Computed values

At the SevenNet-l3i5 (machine-learned potential) level, Ag1 In1 (space group P4/mmm) (remark: doubtful: it relaxed to a cell whose proportions differ from the given one's by over 8%) shows a volume per atom of 21 Å3/atom.

According to DFT (PBE), KAuS5 (space group Ibam) has a cell length a of 8.974 Å, a b of 11.03 Å, a lattice constant c of 15.72 Å, a D_calc of 3.384 g/cm^3 and a mean NN distance of 2.304 Å. As measured, it has a = 8.293, b = 10.746, c = 15.449 Å (diffraction, on the paper's own axes).

At the DFT (PBEsol) level, Nb1 O6 Rb2 Sb1 (space group Fm-3m) shows an electron effective mass of 0.34 m0.

At the LDA (VWN) level, C1 Cr1 Nb1 Si1 (space group P4/mmm) shows a net spin moment of 0.4 μB/atom.

At the DFT (PBEsol) level, Ag1 Hg2 In1 Y4 (space group R-3m) shows a calculated energy band gap of 0.0 eV.

According to DFT (PBEsol), Na4RuIrO6 (space group C2) (+1.5% uniaxial strain along [100], other dimensions held) has a net spin moment of 0.2 μB/atom.

At the rigid-ion Morse (force field) level, ordered Sn0.5Si0.5O2 (space group F-43m) shows a Hill-averaged shear modulus GH of 23.35 GPa, a Young's modulus E in the Hill approximation of 64.87 GPa, a C11 of 113.3 GPa, a C12 of 89.62 GPa and a C44 of 36.67 GPa.

According to vdW-DF-cx, S2 Se1 Te1 Ti2 (space group P3m1) (remark: doubtful: it includes the strain energy of another functional's geometry) has an E_form of -1.3 eV/atom.

According to DFT (PBEsol), Cl6 Li3 W1 (space group Fm-3m) has an E_form of -1.1 eV/atom.

According to SevenNet-0 (machine-learned potential), Ge3 Ni3 Ru1 Si1 (space group Pm) (-1.2% biaxial strain in the (001) plane) (remark: doubtful: it relaxed to a cell whose proportions differ from the given one's by over 8%) has a volume per atom of 14 Å3/atom.

At the DFT (PBEsol) level, Se1 Sn6 Te5 (space group P2/m) shows a volume per atom of 30 Å3/atom.

At the DFT (PBE) level, Hf2S3O (space group P21) (-1.2% biaxial strain in the (001) plane) shows a directionally averaged hole effective mass (harmonic mean) of 0.537 m0, a strain energy of 3.013 meV per atom and a mean in-plane normal stress in the tension-positive convention of -2.060 GPa.

According to DFT (r2SCAN), Ga1 In2 P3 (space group Imm2) has an E_form of -0.4 eV/atom.

According to DFT (PBEsol), WMo (space group Ama2) (+1.2% biaxial strain in the (010) plane) has a first-shell Mo bond distance (max.) of 3.113 Å and a strain component in the direction normal to (010) of -1.117 %.

According to DFT (PBEsol), Al3 As2 In3 N4 (space group P3m1) (-1.5% biaxial strain in the (0001) plane) has a volume per atom of 16 Å3/atom.

According to DFT (PBEsol), Co4 Fe7 Ni3 (space group Pm) has a net spin moment of 1.8 μB/atom.

At the PET-OMat-S (machine-learned potential) level, Fe2 Ni3 Pt3 (space group Pmmm) shows a Hill-averaged shear modulus GH of 91.84 GPa and a Young's modulus E in the Hill approximation of 222.2 GPa.

According to vdW-DF-cx, Mo4 N6 W1 Zr1 (space group P3m1) (remark: doubtful: it includes the strain energy of another functional's geometry) has an E_form of -1.0 eV/atom.

At the r2SCAN+D3(BJ) level, Hf1 S8 Sn3 (space group C2/m) shows a calculated energy band gap of 0.9 eV.

At the DFT (r2SCAN) level, Ag1 Au2 Ni1 (space group Pmm2) (at 16 GPa) shows a cell length a of 2.773 Å, a b of 4.424 Å, a lattice constant c of 4.753 Å, a D_calc of 15.96 g/cm^3 and a mean bond length between the Au site and its 12 nearest neighbours of 2.742 Å.

At the MACE-MPA-0 (machine-learned potential) level, Al8 Cu1 Ir2 Pt1 (space group C222) shows an E_form of -0.6 eV/atom.

According to r2SCAN+D3(BJ), ordered Ga0.2Al0.8As (space group I-4) (remark: doubtful: it includes the strain energy of another functional's geometry) has an E_form of -0.6 eV/atom.

According to PET-OMat-S+D3(BJ) (machine-learned potential), wurtzite InAs (space group P63mc) (-2% biaxial strain in the (0001) plane) has a frequency of the lowest Γ-point optical mode (negative values denote imaginary frequencies) of 34.81 cm⁻¹.

At the TPSS level, Hg3 Sb2 (space group Pn-3m) (remark: doubtful) shows a mean density of states in a window of roughly ±0.2 eV centred on EF of 0.450 states/eV per atom.

At the DFT (PBE) level, Co (space group Fm-3m) shows a net spin moment of 1.6 μB/atom. Experiment gives Co (Fm-3m) a saturation moment per atom of 1.7 μB (fcc, bulk phase value).

At the PBE+U level, V6Ag3O13 (space group C2/m) shows a volume per atom of 12 Å3/atom.

At the DFT (PBE) level, PdNi7Ge4Si4 (space group Pm) shows a mean density of states in a window of roughly ±0.4 eV centred on EF of 0.315 states/eV per atom.

At the optB88-vdW level, ordered Si0.5Ge0.5 (space group Imm2) shows a volume per atom of 22 Å3/atom.

According to DFT-LDA, a sheet of WTiTe4 has a vacuum work function of 5.2 eV.

At the DFT (PBEsol) level, Ga2AlSb3 (space group P3m1) shows a bulk modulus K of 53 GPa.

At the PET-MAD-S 1.6 (machine-learned potential) level, Cu7 Mg1 S6 Se2 (space group P3m1) (remark: without LO-TO splitting) shows a maximum zone-center phonon frequency (no LO-TO splitting) of 375 cm⁻¹.

At the DFT (r2SCAN) level, C1 Si2 (space group P3m1) shows a calculated energy band gap of 0.0 eV.